r2SCAN meta-GGA predicts that LaK2RbBr6 in R3, #146 (ε_biax = +1% in the (0001) plane, all other strains zero) has an energy relative to the unstrained cell of 0.825 meV/atom and a mean in-plane stress, positive in tension of 0.310 GPa. WC predicts that ordered Nb3Te0.5Se0.5 in Pm-3, #200 (remark: doubtful: it includes the strain energy of another functional's geometry) has an energy of mixing from Nb3Te and Nb3Se in the Pm-3n structure of 17.49 meV/atom. r2SCAN meta-GGA predicts that Sn2NiZnY in I-4m2, #119 (cell parameters taken from YZnNiGe2) has a mean distance to the nearest neighbour of 2.547 Å and a mean distance from the Sn site to its 5 nearest neighbours of 2.434 Å. DFT (PBEsol) gives GeS2 in I-42d, #122 (ε_biax = +1.2% in the (110) plane) (remark: without LO-TO splitting) a highest zone-center phonon of 393 cm-1. r2SCAN meta-GGA gives Ga2In3P3As2 in Imm2, #44 (ε_biax = +1% in the (001) plane) an energy relative to the unstrained cell of 1.545 meV/atom and a mean in-plane stress, positive in tension of 0.999 GPa. HSE06 hybrid DFT gives PtPbS3Te in P3m1, #156 (remark: doubtful: it includes the strain energy of another functional's geometry) a formation energy of -0.14 eV/atom. PET-OMat-S (machine-learned potential) predicts that Pb4YSr in I-4m2, #119 has a volume of 34.3 Å³/atom. PET-OMat-S (machine-learned potential) gives RhAl3 in Pm-3n (remark: without LO-TO splitting) a highest zone-center phonon of 564 cm-1. DFT-LDA predicts that AgPdPtSi in P4mm, #99 has a density of states within about 0.2 eV of the Fermi level of 0.282 states/eV per atom and a mean Fermi velocity of 7.202 10⁵ m/s. PET-OMAD-S (machine-learned potential) gives ordered Mg0.5Hg0.5S in P-4m2, #115 a bulk modulus of 57 GPa. optB88-vdW predicts that MgSiSb2 in Pna21 has a calculated band gap of 0.75 eV. r2SCAN meta-GGA predicts that scheelite-type HfSiO4 in I41/a, #88 has a volume of 9.7 Å³/atom. In experiments on HfSiO4 (I41/amd), the volume is 10.73 Å³/atom (diffraction). SCAN predicts that AuTi2 in I4/mmm, #139 has a formation energy of -0.51 eV/atom. DD-r²SCANH gives MoLi3O3F3 in R3, #146 (external pressure of 3 GPa) a calculated band gap of 7.56 eV. DFT (PBEsol) gives Al3PtTa2 in R-3m, #166 an elastic constant C33 of 399.1 GPa, an elastic constant C44 of 123.7 GPa, a Drude plasma energy (mean over directions) of 3.906 eV, a Drude plasma energy (in the basal plane) of 3.768 eV, a Drude plasma energy (along c) of 4.169 eV and a resistivity times mean free path, ρλ (mean over directions) of 15.77 10⁻¹⁶ Ω m². HSE06 hybrid DFT gives TiPtCuAl in F-43m (remark: doubtful: it includes the strain energy of another functional's geometry) a formation energy of -0.84 eV/atom. HSE06 hybrid DFT predicts that Sn2Pr2O5S2 in I4/mmm, #139 has a largest spin moment on one atom of 1.937 μB. PET-OMAD-S (machine-learned potential) gives InRh2Cd in Fm-3m, #225 (remark: without LO-TO splitting) a highest zone-center phonon of 191 cm-1. DFT-LDA predicts that IrPt2Cu in Pmmm (remark: without LO-TO splitting) has a highest zone-center phonon of 220 cm-1. PET-MAD-S 1.6 (machine-learned potential) predicts that GaCuSrBa in R3m, #160 has an elastic constant C44 of 2.90 GPa, a Poisson's ratio (Hill average) of 0.308, a longitudinal speed of sound in a polycrystal of 2.541 km/s, a transverse speed of sound in a polycrystal of 1.338 km/s and an elastic Debye temperature of 135.8 K. r2SCAN meta-GGA predicts that Ti2Se in P63/mmc (on the lattice of Hf2Se) has a lowest optical phonon at the zone centre (negative if imaginary) of 79.60 cm⁻¹. DFT (PBEsol) predicts that CaSe in R3m (on the lattice of SrSe) has a calculated band gap of 2.22 eV. As measured, unstrained CaSe (Fm-3m) has a band gap of 3.85 eV. r2SCAN meta-GGA predicts that IrCdKH6 in F-43m, #216 (remark: without LO-TO splitting) has a highest zone-center phonon of 2079 cm-1. r2SCAN meta-GGA predicts that Cd2Sn2AsBiSb2 in C2, #5 (cell parameters taken from Zn2Sn2AsBiSb2) has a mean distance to the nearest neighbour of 2.643 Å and a mean distance from the Cd site to its 4 nearest neighbours of 2.727 Å.